{"formula": "ZrSiC2", "sg": "P-6m2", "xc": "DFT-LDA", "energy of formation [eV/atom]": 0.45}
{"formula": "ferroelectric LiTaO3", "sg": "R3c", "xc": "RPBE", "remark": "doubtful: it includes the strain energy of another functional's geometry", "energy of formation [eV/atom]": -2.53, "measured": "formation enthalpy -1416 kJ/mol, or -2.935 eV/atom (rhombohedral, powder, 298 K, oxide melt solution calorimetry with thermochemical cycle)"}
{"formula": "VTiO4", "sg": "P2_1/c, No. 14", "xc": "vdW-DF-C09", "remark": "doubtful: it includes the strain energy of another functional's geometry", "energy of formation [eV/atom]": -3.00}
{"formula": "ScAlO3", "sg": "R3m", "xc": "DFT (PBEsol)", "energy of formation [eV/atom]": -3.35}
{"formula": "SnPb2Se2Te", "sg": "Imm2, No. 44", "xc": "LAK", "remark": "doubtful: it includes the strain energy of another functional's geometry", "energy of formation [eV/atom]": -0.44}
{"formula": "HfNb3CN3", "sg": "Amm2", "xc": "rVV10", "remark": "doubtful: it includes the strain energy of another functional's geometry", "energy of formation [eV/atom]": -1.05}
{"formula": "SiO2", "sg": "I41/amd", "xc": "PBE+D3(BJ)", "remark": "doubtful: it includes the strain energy of another functional's geometry", "energy of formation [eV/atom]": -2.66, "measured": "SiO2 (α-tridymite): formation enthalpy -3.1406 eV/atom (298 K)"}
{"formula": "B2 NiSi", "sg": "Pm-3m", "xc": "RPBE", "remark": "doubtful: it includes the strain energy of another functional's geometry", "energy of formation [eV/atom]": -0.25, "measured": "NiSi (Pnma): formation enthalpy -89.6 kJ/mol, or -0.464 eV/atom (298 K)"}
{"formula": "Zn2Co5SmEu", "sg": "R-3m, No. 166", "xc": "PBE+U", "energy of formation [eV/atom]": -0.06}
{"formula": "AlCu", "sg": "P4/nmm", "xc": "RPBE", "energy of formation [eV/atom]": -0.14, "measured": "AlCu (η2, C2/m): formation enthalpy -39.9 kJ/mol, or -0.207 eV/atom"}
{"formula": "MoW2ZrN4", "sg": "P3m1, No. 156", "xc": "DFT (PBEsol)", "energy of formation [eV/atom]": -0.74}
{"formula": "Mn2Ni4ZnSi", "sg": "R-3m", "xc": "DFT (PBEsol)", "energy of formation [eV/atom]": -0.28}
{"formula": "ZrVSi2", "sg": "Pmmm", "xc": "DFT (PBEsol)", "energy of formation [eV/atom]": -0.41}
{"formula": "AlGaPSb", "sg": "Pmm2, No. 25", "xc": "DFT (PBEsol)", "energy of formation [eV/atom]": -0.24}
{"formula": "Hf3NbC4", "sg": "R-3m", "xc": "rSCAN", "remark": "doubtful: it includes the strain energy of another functional's geometry", "energy of formation [eV/atom]": -1.06}
{"formula": "GePb2C2Sn", "sg": "P3m1, No. 156", "xc": "DFT-LDA", "energy of formation [eV/atom]": 1.04}
{"formula": "Si5GeP8", "sg": "Pm, No. 6", "xc": "DFT (PBE)", "energy of formation [eV/atom]": 0.03}
{"formula": "CuYAs2", "sg": "P4/nmm, No. 129", "xc": "SevenNet-0 (machine-learned potential)", "energy of formation [eV/atom]": -0.83}
{"formula": "TaLaBa2O6", "sg": "P4/mmm, No. 123", "xc": "DFT (PBE)", "remark": "doubtful: it includes the strain energy of another functional's geometry", "energy of formation [eV/atom]": -2.80}
{"formula": "CdMg3Te4", "sg": "Cm", "xc": "DFT (PBEsol)", "energy of formation [eV/atom]": -0.71}
{"formula": "RuHfN2", "sg": "P-3m1, No. 164", "xc": "revPBE", "remark": "doubtful: it includes the strain energy of another functional's geometry", "energy of formation [eV/atom]": -0.41}
{"formula": "Cu3Rh", "sg": "Cmmm, No. 65", "xc": "PET-OMat-S (machine-learned potential)", "energy of formation [eV/atom]": 0.03}
{"formula": "RbNaH2O2", "sg": "Pm", "xc": "SevenNet-l3i5+D3(BJ) (machine-learned potential)", "energy of formation [eV/atom]": -1.32}
{"formula": "TiCaNP", "sg": "R3m, No. 160", "xc": "PET-OMAD-S (machine-learned potential)", "energy of formation [eV/atom]": -1.23}